Simulation summary

With a test of r²SCAN+U's magnetic order (no splitting calculated), we obtain for CrTiO₃ (R3c, No. 161) (remark: not an altermagnet) a HSE06-calculated average altermagnetic (AM) splitting of opposite-spin bands of 0.000 eV.
Calculations on ZnMnSn₂N₄ (I4̄, No. 82) with r²SCAN+rVV10 yield an E_form of -0.2 eV/atom.
With r2SCAN, we obtain for Y₅C₃P (C2/m, No. 12) a volume per atom of 20 Å³/atom.
With r²SCAN+rVV10, we obtain for a (112̄3)-oriented surface of In₂Sb₂S (R3̄m, No. 166) a γ_surf of 0.2 J m⁻².
With HSE06, we obtain for Sr₃Al₃TaSi₂O₁₄ (P321, No. 150) a calculated band-gap energy of 6.4 eV.
Calculations on vanadium nitride (VN) (P6̄2m, No. 189) with r2SCAN yield a volume per atom of 9 Å³/atom. In experiments on VN (Fm-3m), the volume is 8.79 Å³/atom (diffraction).
With r2SCAN, we obtain for Al₂GeS (I4̄2d, No. 122) a total magnetic moment per atom of 0.0 μB/atom.
With r²SCAN+rVV10, we obtain for Y₂Cu₃As₄ (I4/mmm, No. 139) a volume per atom of 19 Å³/atom.
Calculations on GaRhF₆ (R32, No. 155) with r2SCAN yield a calculated band-gap energy of 1.4 eV.
Calculations on BaNiS₂ (Cmcm, No. 63) with r²SCAN+rVV10 yield a total magnetic moment per atom of 0.0 μB/atom.
Calculations on bismuth oxide (Bi₂O₃) (Pbcn, No. 60) with the learned potential PET-MAD, at its own relaxed structure and not DFT's yield a volume after relaxation with a machine learning potential of 17.60 Å³/atom, a MLFF-predicted E_form after MLFF relaxation of -1.277 eV/atom and a formation energy with respect to competing phases, with relaxations and energies from the same ML interatomic potential of 6 meV/atom. Measurements on Bi2O3 (P-421c) find a volume of 16.88 Å³/atom (diffraction). Measurements on Bi2O3 (P21/c) find a formation enthalpy of -577 kJ/mol (298 K).
Calculations on Ti2MoN4 (Pmma) with r2SCAN yield a volume per atom of 10 Å³/atom.